DFT results

## hexagonal NbTcB (space group P-62m, #189)
r2SCAN results
volume: 12 Å³/atom

## Rb4Bi5Se10 (space group P-1)
r2SCAN+rVV10 results
volume: 33 Å³/atom

## ilmenite-type manganese metastannate
r2SCAN+U+rVV10 results
volume: 12 Å³/atom
measured: volume = 12.02 Å³/atom (diffraction)

## monoclinic PtPoO4 (space group P21/c, #14)
r2SCAN+rVV10 results
volume: 12 Å³/atom

## tetragonal Sr3FeRuO7 (space group I4mm, #107)
r2SCAN+U results
volume: 13 Å³/atom

## defect chalcopyrite cadmium aluminum selenide (space group I-4, #82)
PBE results
volume: 27 Å³/atom
measured: volume = 25.20 Å³/atom (diffraction)

## orthorhombic CsTlTa2O6 (space group Imma, #74)
r2SCAN results
volume: 16 Å³/atom

## orthorhombic NbWB2 (space group Amm2, #38)
PBE results
volume: 11 Å³/atom

## Li2MgPt3O8 (space group R-3m)
r2SCAN results
volume: 11 Å³/atom

## tetragonal AgTeI (space group P4122, #91)
r2SCAN+rVV10 results
volume: 34 Å³/atom

## rhombohedral Tl2SiTeO6 (space group R3, #146)
r2SCAN+rVV10 results
volume: 16 Å³/atom

## orthorhombic Eu2CoSi3 (space group Fmmm, #69)
PBE results
volume: 20 Å³/atom

## cubic HfIr3 (space group Pm-3m, #221)
r2SCAN results
volume: 15 Å³/atom
measured: volume = 15.23 Å³/atom (diffraction)

## Cs2SrPt2 (space group Ibam)
PBE results
volume: 43 Å³/atom

## monoclinic Cu2(CO3)Br2 (space group C2, #5)
HSE06 results
volume: 18 Å³/atom

## tetragonal ScZrBi (space group I4/mmm, #139)
r2SCAN results
volume: 24 Å³/atom

## rhombohedral AgMgF3 (space group R-3c, #167)
r2SCAN results
volume: 12 Å³/atom

## trigonal LiMgAlF6 (space group P312, #149)
r2SCAN results
volume: 10 Å³/atom

## PbF2 (space group Fm-3m)
PBE results
volume: 18 Å³/atom
measured: volume = 17.46 Å³/atom (diffraction)

## tetragonal lithium hexafluoromanganate(IV) (space group P42/mnm, #136)
PBE results
volume: 11 Å³/atom
measured: Li2MnF6 (P-3m1): volume = 10.44 Å³/atom (diffraction)

## tetragonal Ba5Pb11F32 (space group I4/mmm, #139)
PBE0 results
volume: 18 Å³/atom

## trigonal Sr2PbF6 (space group P-3m1, #164)
r2SCAN results
volume: 17 Å³/atom

## orthorhombic LiPt4Zn3 (space group Pmmm, #47)
r2SCAN results
volume: 14 Å³/atom

## hexagonal LaPtCu (space group P-62m, #189)
r2SCAN results
volume: 21 Å³/atom